Calculations on Eu2W3O12 (europium(III) tungstate) (C2/c) with HSE06+D3 (remark: D3 may have made this false) yield a spin moment per Eu atom of 5.89 μ_B.
With vdW-DF-cx, we obtain for hcp scandium a magnetic moment per atom of 0.00 μB/atom.
Calculations on Rb2CuCl4 (rubidium tetrachlorocuprate) (Cmce) with BLYP yield a calculated bandgap of 0.48 eV.
With MS2, we obtain for tetragonal CsAuBr3 perovskite (I4/mmm) a cell volume per atom of 34.6 Å³/atom.
Measurements on Re (P63/mmc) find a Debye temperature of 430 K (calorimetric, low-temperature limit). With hybrid DFT (HSE06), we obtain for hcp rhenium (P6_3/mmc) a Debye temp. of 410 K.
In experiments on OsSe2 (Pa-3), a = 5.93 Å (C2 (pyrite type)). With r²SCAN+D3, we obtain for pyrite-type osmium diselenide a lattice parameter along the a axis of 5.951 Å.
As measured, Y2O3 (Ia-3) has a band gap of 5.5 eV (bixbyite). Calculations on C-type yttrium(III) oxide (on the r2SCAN structure) with G0W0 from PBE yield a calculated Eg^dir of 5.99 eV.
When YB6 (Pm-3m) is measured, a = 4.08 Å (CaB6 type). With BLYP, we obtain for YB6 (Pm-3m) a lattice parameter along the a axis of 4.122 Å.
In the lab, PbMoO4 (I41/a) shows a volume of 14.88 Å³/atom (diffraction). With hybrid DFT (HSE06), we obtain for scheelite-type lead(II) molybdate a cell volume per atom of 15.1 Å³/atom.
Calculations on NaInSe2 (R-3m) (on the r2SCAN structure) with QSGW with the vertex yield a calculated bandgap of 2.41 eV.
Measurements on LaBr3 (P63/m) find a = 7.971, c = 4.522 Å. With hybrid DFT (HSE06), we obtain for hexagonal lanthanum(III) bromide (P6_3/m) a lattice parameter along the a axis of 8.071 Å and a c-axis length of 4.501 Å.
Measurements on Li2GeO3 (Cmc21) find a = 9.634, b = 5.481, c = 4.843 Å (diffraction, on the paper's own axes). With HSEsol, we obtain for Li2GeO3 (lithium metagermanate) (Cmc2_1) a lattice parameter along the a axis of 9.540 Å, a b-axis lattice constant of 5.417 Å and a c-axis length of 4.806 Å.
When TlBiS2 (R-3m) is measured, the volume is 26.59 Å³/atom (295 K, diffraction). Calculations on TlBiS2 (thallium bismuth sulfide) (R-3m) with PBE0 yield a cell volume per atom of 27.3 Å³/atom.
Experimentally, BiCdO2Cl (P21/m) has a volume of 18.65 Å³/atom (293 K, diffraction). With PBE+D3, we obtain for BiCdO2Cl (P2_1/m) a cell volume per atom of 19.1 Å³/atom.
With r²SCAN0, we obtain for Zr5Ge3 (P63/mcm) a magnetic moment per atom of 0.00 μB/atom.
Calculations on Ca2CuO3 (dicalcium cuprate) (Immm) with vdW-DF2 yield a C33 of 225 GPa, a C44 of 98.0 GPa and a C66 of 30.1 GPa.